DFT results

When FeInB2O6 (R-3) (uniaxially strained by +1% along [11-20]) is calculated with PBEsol (remark: not the ground state), the largest spin moment on one atom is 3.973 μB, the energy relative to the unstrained cell is 0.744 meV/atom and the uniaxial stress, positive in tension is 2.460 GPa.
In experiments on MnS (Fm-3m), the ordered moment is 4.54 μB (powder, for Mn, 4.2 K, neutron diffraction). When manganese sulfide (Cmc21) is calculated with HSE06, the largest spin moment on one atom is 4.445 μB.
We ran r2SCAN on ReBaF6 (R-3) and found that its largest spin moment on one atom is 1.782 μB.
We ran r2SCAN+rVV10 on BiCoMgK3O6 (C2) and found that its largest spin moment on one atom is 2.664 μB.
We ran AM05 on InVF3 (Pm-3m) and found that its largest spin moment on one atom is 2.153 μB.
When NiGeF6 (R-3) is calculated with LDA+U, the largest spin moment on one atom is 1.832 μB.
When MnCdS2 (Pmm2) is calculated with optB88-vdW+U (remark: not the ground state), the largest spin moment on one atom is 4.599 μB.
When Cs2KCuF6 (Fm-3m) is calculated with PBEsol+D3(BJ), the largest spin moment on one atom is 1.125 μB.